DFT results

LDA gives VSe2 (R3m) (on the lattice of NbSe2) a magnetization M of 0.24 μ_B/atom.

BLYP gives HfV3O8 (Pmmm) (+4.5% biaxial strain in the (001) plane) a magnetization M of 0.25 μ_B/atom.

r²SCAN predicts that hexagonal ferrous telluride has a magnetization M of 1.23 μ_B/atom.

PBE predicts that LiFe6In3Sb3 (P-6m2) has a magnetization M of 0.98 μ_B/atom.

r²SCAN gives K5MnO4 (Pmn2_1) a magnetization M of 0.40 μ_B/atom.

PBEsol predicts that NaLiFe2F6 (Amm2) has a magnetization M of 0.80 μ_B/atom.

PBEsol gives Mn2FeNi3 (Pmmm) (remark: doubtful) a magnetization M of 1.06 μ_B/atom.

LDA gives Fe2AgCo (Cmmm) (on the lattice of Fe2RhCo) a magnetization M of 1.66 μ_B/atom.

PBE gives tetrataenite (NiFe) a magnetization M of 1.58 μ_B/atom. In experiments on Fe0.5Ni0.5 (alloy, Fm-3m), the saturation moment per atom is 1.56 μB (single crystal, 300 K, disordered, volume magnetization).

LDA predicts that InNiBr3 (Pnma) has a magnetization M of 0.39 μ_B/atom.

PBE gives CaMn2P2 (P-3m1) (spins ferromagnetic) a magnetization M of 0.69 μ_B/atom.

LDA gives iron monoxide (I-4m2) (at 4.5 GPa) a magnetization M of 0.00 μ_B/atom.

LDA gives calcite-type VBO3 (R-3c) a magnetization M of 0.40 μ_B/atom. Experimentally, it has a saturation moment per atom of 0.362 μB (single crystal, static magnetisation).

revPBE gives NiRu (P4/mmm) (on the lattice of NiCu) a magnetization M of 0.00 μ_B/atom.

PBEsol predicts that Ca2MgNiO6 (P4/mmm) has a magnetization M of 0.25 μ_B/atom.

r²SCAN gives CdNi4O7 (C2/c) a magnetization M of 0.00 μ_B/atom.

PBE predicts that Co3Ag3Sn2 (R3m) has a magnetization M of 0.50 μ_B/atom.

PBE predicts that Cr3GeN (R-3m) (on the lattice of Cr3SnN) has a magnetization M of 0.00 μ_B/atom.

LDA gives Fe2Co3Cu3 (P4mm) (+1.2% biaxial strain in the (001) plane) a magnetization M of 1.22 μ_B/atom.

LDA gives CePb2TaO6 (R3) a magnetization M of 0.10 μ_B/atom.

PBE predicts that Rb4CoAuC4 (P-3m1) has a magnetization M of 0.03 μ_B/atom.

PW91 predicts that ZrVSe4 (Pc) (+0.8% biaxial strain in the (001) plane) has a magnetization M of 0.18 μ_B/atom.

r²SCAN predicts that Mg4CuO5 (R-3m) has a magnetization M of 0.10 μ_B/atom.

r²SCAN predicts that BaCoV3O10 (P-1) has a magnetization M of 0.00 μ_B/atom.